Computed values

rhombohedral InGaAl2N4 in R3m
functional: MS0
mean atomic volume: 12 Å^3/atom

1:2 ordered perovskite Ba3MgTa2O9
functional: DFT-r2SCAN
mean atomic volume: 14 Å^3/atom
experiment: volume 13.65 Å³/atom (diffraction)

tetragonal Pd2Ag2Al in I4/mmm
functional: EAM (force field)
remark: doubtful: it relaxed to a cell whose proportions differ from the given one's by over 8%
mean atomic volume: 16 Å^3/atom

AgSb in I41/amd
functional: DFT-PBEsol
mean atomic volume: 22 Å^3/atom